1. Li2AlIrO4 (P2/m), (100)-plane biaxial strain: -2%: DSH computed electronic band gap 4.76 eV
2. InAl4N5 (R-3m), (0001)-plane biaxial strain: +0.8%: mTASK computed electronic band gap 4.29 eV [experiment: Al0.8In0.2N (alloy, P63mc): band gap = 4.24 eV (film, along c, 300 K, spectroscopic ellipsometry)]
3. Bi2Te3 (P21/m): r2SCAN computed electronic band gap 1.16 eV [experiment: Bi2Te3 (R-3m): band gap = 0.15 eV (300 K)]
4. Ti3Zn2NiInAl2 (Amm2): HSE06 computed electronic band gap 0.00 eV
5. In2Al3As3Sb2 (Imm2): AM05 computed electronic band gap 0.35 eV
6. BiAsSe3 (R3m), external pressure of 3 GPa: HSE06+D3(BJ) computed electronic band gap 0.39 eV
7. Ca2CdO3 (P-3m1): WC computed electronic band gap 2.32 eV
8. MgCdSi2Sb4 (I-4): HSE12s computed electronic band gap 1.26 eV
9. KNaTl2O2 (Cm): EV93 computed electronic band gap 1.32 eV
10. HfAlC2 (P4/mmm), -2.4% uniaxial strain along [001]: HISS computed electronic band gap 0.00 eV
11. YCuOTe (P4/nmm): LDA computed electronic band gap 1.29 eV
12. InGa3P3As (R3m), (0001)-plane biaxial strain: -0.5%: r2SCAN0 computed electronic band gap 2.10 eV
13. L12 Fe3Ga, (001)-plane biaxial strain: +1%: HSE03 computed electronic band gap 0.00 eV
14. GaAl2PSb2 (P3m1), (0001)-plane biaxial strain: +3.6%: HSE06 computed electronic band gap 0.23 eV
15. GaAl2As2Sb (P3m1): sX-LDA computed electronic band gap 0.62 eV
16. HfTi2SiC4 (P3m1): PBEsol computed electronic band gap 0.57 eV